rhombohedral LaRbS2 (No. 166), +1.2% biaxial strain in the (10-10) plane; GGA-PBEsol; mean atomic volume 30.2 A^3/atom; vs measured: unstrained LaRbS2 (R-3m): volume = 30.54 Å³/atom (293 K, diffraction)
Cu (Fm-3m); GGA-PBEsol; mean atomic volume 11.3 A^3/atom; vs measured: volume = 11.81 Å³/atom (diffraction)